First-principles data

SCAN gives Al3P2As [P3m1] (remark: doubtful: it includes the strain energy of another functional's geometry) a ΔHf of -0.7 eV per atom.

DFT-LDA gives 2H-TaS₂ (remark: doubtful: it includes the strain energy of another functional's geometry) a ΔHf of -1.2 eV per atom. Measurements on it find a formation enthalpy of -354 kJ/mol (powder, Kubaschewski's thermochemical tables).

PET-MAD-S 1.6 (machine-learned potential) predicts that Ti2HfVSi8 [C222] has a ΔHf of -0.5 eV per atom.

DFT (PBEsol) predicts that GaInTe₂ [P4/mmm] has a ΔHf of -0.2 eV per atom.

r²SCAN+rVV10 gives Ge₂O₃ [Cmcm] (remark: doubtful: it includes the strain energy of another functional's geometry) a ΔHf of -1.5 eV per atom.

PBE+U gives Cr₂RbCs₂F₉ [P6₃/mmc] a ΔHf of -3.1 eV per atom.

DFT (PBEsol) predicts that ZnHgF3 [R-3c] has a ΔHf of -1.6 eV per atom.

SevenNet-l3i5 (machine-learned potential) gives Hf3Zn [Pmm2] a ΔHf of 0.0 eV per atom.